Calculated properties

SiP (P-3m1) by LDA → calculated largest E_g near the Fermi energy 0.315 eV, calculated HOMO-LUMO gap 0.315 eV; vs measured: SiP (Cmc21): band gap = 1.71 eV